Computed values

Task: estimate the optB88-vdW result for TiPtPdZn (space group I4̄m2).
Answer: density of states within about 0.2 eV of the Fermi level 0.626 states/eV per atom and mean Fermi velocity 1.731 10⁵ m/s

Q: What does vdW-DF2 give for MgSn₂ (space group R3̄m)?
A: The density of states within about 0.2 eV of the Fermi level is 0.350 states/eV per atom and the mean Fermi velocity is 6.481 10⁵ m/s.

As measured, unstrained FeGe (B35-type hexagonal kagome (CoSn type), P6/mmm) has an ordered moment of 1.5 μB (single crystal, for Fe, neutron scattering).
Task: estimate the HISS result for hexagonal FeGe (space group P6/mmm) (+1.5% biaxial strain in the (10-10) plane).
Answer: density of states within about 0.2 eV of the Fermi level 0.256 states/eV per atom, spin polarisation near the Fermi level 11.37 %, largest spin moment on one atom 2.984 μB, energy relative to the unstrained cell 4.657 meV/atom and mean in-plane stress, positive in tension 3.167 GPa

Task: estimate the DFT-LDA result for PdSbAs (space group Pmn2₁) (+1.6% biaxial strain in the (001) plane, other dimensions held).
Answer: density of states within about 0.2 eV of the Fermi level 0.404 states/eV per atom, energy relative to the unstrained cell 8.083 meV/atom and mean in-plane stress, positive in tension 3.857 GPa